First-principles data

r2SCAN meta-GGA run on NbV2Ga4 [#139] finished: shear modulus G = 95.7 GPa, modulus of elasticity in tension = 233 GPa, ν = 0.22, volumetric mass density = 7.50 g cm⁻³, hydrostatic bulk modulus = 137 GPa, universal elastic anisotropy index = 0.31
r2SCAN meta-GGA run on HoCuGe [#194] finished: shear modulus G = 62.2 GPa, modulus of elasticity in tension = 154 GPa, ν = 0.24, volumetric mass density = 8.92 g cm⁻³, hydrostatic bulk modulus = 95.3 GPa, universal elastic anisotropy index = 0.42
r2SCAN meta-GGA run on ZnTa2O6 [C2/m] finished: shear modulus G = 51.6 GPa, modulus of elasticity in tension = 137 GPa, ν = 0.32, volumetric mass density = 7.90 g cm⁻³, hydrostatic bulk modulus = 128 GPa, universal elastic anisotropy index = 1.2
r2SCAN+rVV10 run on Pd2Te3 [#166] finished: shear modulus G = 28.2 GPa, modulus of elasticity in tension = 74.1 GPa, ν = 0.31, volumetric mass density = 8.39 g cm⁻³, hydrostatic bulk modulus = 62.8 GPa, universal elastic anisotropy index = 1.4
r2SCAN+rVV10 run on C4H7NO6P2S2 [#2] finished: shear modulus G = 14.7 GPa, modulus of elasticity in tension = 37.3 GPa, ν = 0.27, volumetric mass density = 2.09 g cm⁻³, hydrostatic bulk modulus = 24.7 GPa, universal elastic anisotropy index = 2.5
r2SCAN+rVV10 run on C9H16O [#144] finished: shear modulus G = 5.0 GPa, modulus of elasticity in tension = 13.0 GPa, ν = 0.31, volumetric mass density = 1.21 g cm⁻³, hydrostatic bulk modulus = 11.2 GPa, universal elastic anisotropy index = 1.2
r2SCAN+rVV10 run on CsBi2Br7 [P-1] finished: shear modulus G = 7.1 GPa, modulus of elasticity in tension = 18.5 GPa, ν = 0.30, volumetric mass density = 5.15 g cm⁻³, hydrostatic bulk modulus = 15.6 GPa, universal elastic anisotropy index = 0.16
r2SCAN meta-GGA run on W2FeB2 [#127] finished: shear modulus G = 198 GPa, modulus of elasticity in tension = 492 GPa, ν = 0.24, volumetric mass density = 14.1 g cm⁻³, hydrostatic bulk modulus = 318 GPa, universal elastic anisotropy index = 0.29
r2SCAN meta-GGA run on La5YN6 [#12] finished: shear modulus G = 75.6 GPa, modulus of elasticity in tension = 191 GPa, ν = 0.26, volumetric mass density = 6.68 g cm⁻³, hydrostatic bulk modulus = 135 GPa, universal elastic anisotropy index = 0.01
r2SCAN meta-GGA run on Sr2Zn3AlGe4 [#115] finished: shear modulus G = 35.7 GPa, modulus of elasticity in tension = 90.3 GPa, ν = 0.27, volumetric mass density = 5.56 g cm⁻³, hydrostatic bulk modulus = 64.2 GPa, universal elastic anisotropy index = 1.1
r2SCAN meta-GGA run on Sr2Nb2O7 [#63] finished: shear modulus G = 68.6 GPa, modulus of elasticity in tension = 175 GPa, ν = 0.28, volumetric mass density = 5.10 g cm⁻³, hydrostatic bulk modulus = 124 GPa, universal elastic anisotropy index = 1.0 [measured: Sr2Nb2O7 (Cmc21): density 5.206 g/cm³ (from XRD lattice parameters)]
r2SCAN meta-GGA run on Ti5GaSi2 [#140] finished: shear modulus G = 83.3 GPa, modulus of elasticity in tension = 206 GPa, ν = 0.24, volumetric mass density = 4.81 g cm⁻³, hydrostatic bulk modulus = 128 GPa, universal elastic anisotropy index = 0.34
r2SCAN meta-GGA run on ZrTiO4 [#12] finished: shear modulus G = 49.8 GPa, modulus of elasticity in tension = 136 GPa, ν = 0.37, volumetric mass density = 4.22 g cm⁻³, hydrostatic bulk modulus = 174 GPa, universal elastic anisotropy index = 1.2 [measured: ZrTiO4 (alloy, Pbcn): Young's modulus 161 GPa (impulse excitation on ceramics of several porosities); ZrTiO4 (columbite-type (alpha-PbO2), disordered cations, Pbcn): bulk modulus 144 GPa (ceramic, 300 K, high-pressure x-ray diffraction); ZrTiO4 (orthorhombic, Pbcn): density 5.15 g/cm³ (theoretical density from unit cell)]
r2SCAN+U run on GdNi2O4 [C2/c] finished: shear modulus G = 69.0 GPa, modulus of elasticity in tension = 182 GPa, ν = 0.32, volumetric mass density = 7.22 g cm⁻³, hydrostatic bulk modulus = 157 GPa, universal elastic anisotropy index = 0.92
r2SCAN meta-GGA run on Y2Pt3AgSi4 [#115] finished: shear modulus G = 57.3 GPa, modulus of elasticity in tension = 153 GPa, ν = 0.33, volumetric mass density = 9.36 g cm⁻³, hydrostatic bulk modulus = 153 GPa, universal elastic anisotropy index = 0.23
r2SCAN meta-GGA run on Ag2ScGaS4 [I-4] finished: shear modulus G = 13.7 GPa, modulus of elasticity in tension = 38.4 GPa, ν = 0.40, volumetric mass density = 4.16 g cm⁻³, hydrostatic bulk modulus = 63.7 GPa, universal elastic anisotropy index = 0.68